Computed values

1. wurtzite zinc telluride (P63mc): LDA ΔE_f -0.39 eV/atom; vs experimental value: ZnTe (F-43m): formation enthalpy = -119.2 kJ/mol (experimental value from handbooks)
2. copper silver selenide (P4/nmm): HSE06 calculated energy band gap 0.00 eV
3. Th3ScPb3Bi (Cm): PBEsol ΔE_f -0.35 eV/atom
4. cubic antiperovskite Na3HTe: r2SCAN+rVV10 volume per atom 20.7 A^3/atom
5. CaZnBeN2 (P3m1): r2SCAN crystal density 4.32 g/cm3, cohesive energy per atom 4.10 eV/atom
6. U3ZrSb5 (P63/mcm): r2SCAN+rVV10 ΔE_f -0.73 eV/atom
7. K2MoO3F2 (Pna21): r2SCAN ΔE_f -2.59 eV/atom
8. CsBi2ClF6 (Pnnm): r2SCAN+rVV10 ΔE_f -2.57 eV/atom
9. SmThN2Br (P3m1): r2SCAN volume per atom 21.1 A^3/atom
10. Ba6HfTi5O18 (Amm2): r2SCAN+rVV10 total magnetic moment per atom 0.00 μ_B/atom
11. NaTlS2O6 (R3m): r2SCAN frequency of the highest optical mode at q = 0 neglecting LO–TO splitting 1233 cm-1, Raman shift of the strongest line from 120 to 400 cm⁻¹ 269 cm-1, absolute Raman efficiency of the dominant line in the 120–400 cm⁻¹ window 107.1 10⁻⁹ per cm and steradian, differential Raman cross-section per unit volume summed over all non-LO lines between 120 and 400 cm⁻¹ 157.8 10⁻⁹ per cm and steradian, peak area of the strongest Raman mode in the 120–400 cm⁻¹ region normalized to the area of the entire spectrum 20 %
12. Sr2Ge (Fm-3m): r2SCAN+rVV10 electron effective mass m* 0.65 mₑ
13. Li2CdGeSe4 (Pmn21): r2SCAN crystal density 4.32 g/cm3, energy relative to competing phases -22 meV per atom, cohesive energy per atom 3.17 eV/atom; vs experimental value: Li2CdGeSe4 (orthorhombic): density = 4.357 g/cm³ (calculated from X-ray cell)
14. NbNi6Sb (P-6m2): PBEsol resistivity of a square wire of width 8 nm at 300 K 30.6 μΩ·cm
15. RbHgScSe3 (Cmcm), gap: own, wavelength: 2000, thickness: 500: r2SCAN+rVV10 calculated optical absorption edge minus bandgap 0.19 eV, calculated Kane energy at the minimum direct band gap 0.65 eV, polarization-dependent absorption edge shift 0.24 eV, α(2000 nm) 0.00 per μm, photovoltaic efficiency limit for an absorber thickness of 500 nm 23.7 %, refractive index at a wavelength of 2000 nm 2.73
16. KBrCl2 (Pbca): r2SCAN+rVV10 shear modulus 4.8 GPa, E 12.8 GPa
17. BaGaH (R-3m): PBEsol electrical resistivity due to phonon scattering at 300 K along the least resistive direction 50.07 μΩ·cm, ratio of the largest to the smallest principal resistivity 1.64, Ziman resistivity ρ_e-ph at T = 77 K 10.59 μΩ·cm, phonon-limited TCR at 300 K 0.37 % per K, Drude scattering time τ at 300 K 13.1 fs, plasma frequency (PBEsol) 2.54 eV
18. InTiNbN4 (Ima2): HSE06 calculated energy band gap 1.92 eV
19. GdCo4B4 (P42/n): a learned potential, quasi-harmonic to first order, on a structure that the potential relaxed and DFT didn't α_L (directional avg., 300 K, ML potential) 7.0 10⁻⁶/K, average coefficient of linear thermal expansion between 300 and 1000 K from a machine-learned interatomic potential 8.5 10⁻⁶/K, average Grüneisen parameter at 300 K from a machine-learning potential 1.43, thermal pressure coefficient at 300 K from a machine-learning potential 4.40 MPa/K, α_a(300 K) from a machine-learned interatomic potential 7.7 10⁻⁶/K, coefficient of thermal expansion in the b direction at 300 K calculated with a machine learning interatomic potential 7.7 10⁻⁶/K
20. BaPdBi2 (Cmcm): r2SCAN √⟨v_F²⟩ 6.64 10⁵ m/s, intermediate-to-minimum plasma frequency ratio 1.6
21. Cs3In2Br9 (P63/mmc): HSE06 calculated energy band gap 3.43 eV
22. BeCO3·H2O (P1): r2SCAN+rVV10 volume per atom 8.5 A^3/atom
23. CaY2Te3 (P-3m1): r2SCAN+rVV10, for the best-conducting or the mean polarisation energy of the first plasmon for the polarisation of highest conductivity or averaged over polarisations 1.89 eV
24. delafossite platinum cobaltate: r2SCAN room-temperature resistivity 3.8 μΩ·cm; vs experimental value: resistivity = 1.8 μΩ cm (delafossite 3R, single crystal, in the basal plane, 295 K, electrical transport)